First-principles data

| compound | symmetry | measured | functional | result |
|---|---|---|---|---|
| HgAu2N | P4/mmm, #123 | - | DFT-PBEsol | density 11.50 g/cm³; mean distance to the nearest neighbour 2.196 Å; lattice constant a 4.177 Å |
| TiO2-II | Pbcn, #60 | density 4.33 g/cm³ (columbite TiO2-II), a = 4.531, b = 5.501, c = 4.906 Å (powder, on the paper's own axes) | DFT-PBE | density 4.208 g/cm³; mean distance to the nearest neighbour 1.882 Å; lattice constant a 4.585 Å; lattice constant b 5.574 Å; lattice constant c 4.933 Å |
| CdCu3O4 | P3m1, #156 | - | DFT-PBEsol | density 6.242 g/cm³; mean distance to the nearest neighbour 1.956 Å; lattice constant a 3.204 Å; lattice constant c 10.98 Å; mean distance from the Cu site to its 4 nearest neighbours 1.948 Å |
| Ga6PAs5 | P3m1, #156 | - | DFT-PBEsol | density 5.130 g/cm³; mean distance to the nearest neighbour 2.424 Å; lattice constant a 3.978 Å; lattice constant c 19.46 Å; mean distance from the Ga site to its 4 nearest neighbours 2.435 Å |
| Ti2GeSi | C222 | - | DFT-PBEsol | density 5.094 g/cm³; mean distance to the nearest neighbour 2.503 Å; lattice constant a 2.735 Å; lattice constant b 6.829 Å; lattice constant c 6.857 Å; mean distance from the Ti site to its 6 nearest neighbours 2.588 Å |
| BaNiWSnO6 | F-43m, #216 | - | DFT-PBEsol | density 7.870 g/cm³; mean distance to the nearest neighbour 2.117 Å; lattice constant a 7.946 Å; mean distance from the Ni site to its 6 nearest neighbours 2.044 Å |
| cubic Sc2O3 | - | density 3.864 g/cm³ (body-centred cubic), a = 9.849 Å (cubic C-type (bixbyite)) | DFT-PBE | density 3.783 g/cm³; mean distance to the nearest neighbour 2.100 Å; lattice constant a 9.894 Å; mean distance from the Sc site to its 6 nearest neighbours 2.132 Å |
| PtFe5 | P4/mmm, #123 | - | DFT-PBE | density 10.48 g/cm³; mean distance to the nearest neighbour 2.502 Å; lattice constant a 2.902 Å; lattice constant c 8.922 Å; mean distance from the Fe site to its 12 nearest neighbours 2.633 Å |